With r²SCAN, we obtain for substitutional phosphorus on the oxygen site (4-fold site) in HInO2 (No. 31) (1 in every 16 substituted) a substitution energy of 6.07 eV.

With MACE-MPA-0+D3(BJ) (machine-learned potential), we obtain for zinc zirconate (ZnZrO3) (No. 12) a formation energy of -2.69 eV/atom.

Calculations on Mn3Ge (P63/mmc) with PBEsol yield an average volume per atom of 11.6 Å3/atom.

With SCAN, we obtain for Au4In3Sn (No. 25) a mean density of states in a window of roughly ±0.4 eV centred on EF of 0.287 states/eV per atom.

Calculations on ordered CaSi0.25Ge1.75 (No. 160) with PBEsol yield a mean density of states in a window of roughly ±0.4 eV centred on EF of 0.236 states/eV per atom and a ΔE_mix vs. R-3m CaSi2 and R-3m CaGe2 of 3.919 meV/atom.

With PBEsol, we obtain for substitutional gallium on the germanium site in GeSiTiV (No. 6) ((010) biaxial strain ε∥ = -0.8% (ordered-cell indexing), 1 of 6 sublattice sites) a mean density of states in a window of roughly ±0.4 eV centred on EF of 0.692 states/eV per atom.

With HSE06, we obtain for As3Ga2In4P3 (No. 1) a calculated largest energy gap near the Fermi level of 0.579 eV and a calculated energy separation between the highest filled and lowest empty states of 0.579 eV.

With rVV10, we obtain for Pt substituting for Ni in CaNiZnP2 (I-4m2) (1 in 5) a mean density of states in a window of roughly ±0.4 eV centred on EF of 0.388 states/eV per atom.

Calculations on substitutional antimony on the silicon site in SSeSi (No. 156) (1 in every 9 substituted) with PBE+D3(BJ) yield a lattice constant a of 3.418 angstrom, a c-axis lattice parameter of 5.925 angstrom, an average nearest-neighbor distance at the 6-coordinate dopant site of 2.606 angstrom and a relative variation of the volume per atom of 3.697 %.

With PBEsol, we obtain for GeHfO8Ti2 (No. 143) an average volume per atom of 24.4 Å3/atom.

Calculations on NiAs-type nickel(II) telluride(10-10) (film thickness 13.8 Å) with LDA yield a work function Φ of 4.85 eV.

Calculations on a (100) surface slab of AgIn (film thickness ca. 12 Å, Miller indices {101} referred to the underlying tetragonal lattice) with PBE yield a work function Φ of 4.10 eV.

Calculations on CoGe2RhV2(100) (No. 31) (film thickness 5.6 Å) with PBE yield a mean density of states in a window of roughly ±0.2 eV centred on EF of 1.013 states/eV per atom.

Calculations on ordered Ga0.8Al0.2As (No. 160) with PET-OMat-S (machine-learned potential) yield a lowest q = 0 optical phonon frequency ν_opt (minus sign if imaginary) of 42.59 1/cm.

Calculations on GaO3Sc (No. 161) with PBEsol yield a mass density of 5.088 g/cm^3, an average nearest-neighbor distance of 1.960 angstrom, a lattice constant a of 5.173 angstrom, a c-axis lattice parameter of 13.75 angstrom and a mean separation ⟨d⟩ between gallium and its 6 closest neighbors of 2.022 angstrom.

With PBEsol, we obtain for CHf2N(10-10) (No. 166) (film thickness 4.6 Å) (remark: doubtful: it includes the strain energy of another functional's geometry) an E_surf of 3.83 J m-2.

Calculations on Ag2PdSn (No. 11) with PBEsol yield a shortest interatomic contact of 2.757 angstrom.

With PBEsol+D3, we obtain for the (10-10) surface of Al2Cu (P-3m1) (14.7 Å film) (remark: doubtful) a mean density of states in a window of roughly ±0.2 eV centred on EF of 0.371 states/eV per atom.

With LDA, we obtain for the (110) surface of CaBi2 (Cmcm) (9.1 Å film) (remark: doubtful: it includes the strain energy of another functional's geometry) an E_surf of 0.67 J m-2.

With PET-MAD-S 1.6 (machine-learned potential), we obtain for low quartz (silicon dioxide) an average volume per atom of 12.6 Å3/atom. Experimentally, it has a volume of 12.56 Å³/atom (diffraction).

With PBE, we obtain for P substituting for C in Si4C3Ge (P-43m) (1 in 12) a substitution energy of -0.93 eV.

With PBEsol, we obtain for the (110) surface of B2 ScRu (Pm-3m) (4.5 Å film) (remark: doubtful: it includes the strain energy of another functional's geometry) an E_surf of 2.19 J m-2.

With HSEsol, we obtain for wurtzite indium(III) arsenide(11-20) (No. 186) (film thickness 8.6 Å) an ionization energy of 5.55 eV. Experimentally, InAs (F-43m) has an ionisation energy of 5.31 eV (photothreshold).

With PBEsol, we obtain for AlCu (No. 123) a lattice constant a of 2.793 angstrom and a c-axis lattice parameter of 3.353 angstrom.

With HSE06@PBE, we obtain for a 2D sheet of BiGeSbTe4 (No. 11) (1 ML) a calculated min. direct gap of 1.274 eV. When bulk BiGeSbTe4 (trigonal, R-3m) is measured, the band gap is 0.2 eV.

With PBE, we obtain for ordered In0.5Ga0.5As0.25P0.75 (No. 6) a formation energy of -0.29 eV/atom.

With PET-MAD-S 1.6 (machine-learned potential), we obtain for Hf4TiN5 (I4/mmm) a formation energy of -1.92 eV/atom.

Calculations on ordered Hf0.5Ti1.5N (No. 31) with WC (remark: doubtful: it includes the strain energy of another functional's geometry) yield a formation energy of -1.39 eV/atom.

Calculations on V substituting for Ti (site 1 of 2) in HfTi3O8 (Cmmm) (1 in 6) with PBE yield a lattice constant a of 6.628 angstrom, a b-axis lattice constant of 6.664 angstrom, a c-axis lattice parameter of 6.066 angstrom, an average nearest-neighbor distance at the 6-coordinate dopant site of 1.958 angstrom and a relative variation of the volume per atom of -0.637 %.

Calculations on substitutional scandium on the lanthanum site (site 2 of 2) in Al11La3 (No. 12) (1 in every 6 substituted) with r²SCAN yield a mean density of states in a window of roughly ±0.4 eV centred on EF of 0.337 states/eV per atom.

Calculations on CNbTa(11-20) (No. 156) (film thickness 4.7 Å) with PBEsol yield an E_surf of 3.47 J m-2.

With SCAN, we obtain for Be8SbTe7 (No. 42) (near configuration) a calculated largest energy gap near the Fermi level of 1.048 eV and a calculated energy separation between the highest filled and lowest empty states of 0.306 eV.